tetragonal MoSiC2 (P-4m2)
functional: PBE
volume: 11.9 Å³/atom

cubic TaWMoAl (F-43m)
functional: SevenNet-l3i5 (machine-learned potential)
volume: 16.0 Å³/atom

hexagonal close-packed Os, under 4.5 GPa
functional: PBE
volume: 14.1 Å³/atom
experiment: Os (P63/mmc) at ambient pressure: volume 13.98 Å³/atom (diffraction)

L12 Ni3Ge, under 8 GPa
functional: PBEsol
volume: 10.6 Å³/atom

tetragonal PbTiO3 (P4mm), under 4 GPa
functional: PBE
volume: 12.7 Å³/atom
experiment: PbTiO3 (P4mm) at ambient pressure: volume 12.68 Å³/atom (298 K, diffraction)

tetragonal WMoGe4 (P4/mmm)
functional: PET-OMat-S (machine-learned potential)
volume: 15.4 Å³/atom

MgAgAs-type TiPtGe, under 12 GPa
functional: r2SCAN+SOC
volume: 16.5 Å³/atom

Y3ScSb4 (Pm-3m)
functional: PET-OMAD-S (machine-learned potential)
volume: 27.7 Å³/atom

B3 BeTe
functional: rSCAN
volume: 22.6 Å³/atom

tetragonal GaAl2As3 (I-4m2)
functional: GFN1-xTB (tight binding)
volume: 22.4 Å³/atom

hexagonal TaB2
functional: r²SCAN
volume: 9.1 Å³/atom
experiment: volume 8.98 Å³/atom (diffraction)

AgCuGe2 (P-3m1)
functional: PET-OMat-S (machine-learned potential)
volume: 18.2 Å³/atom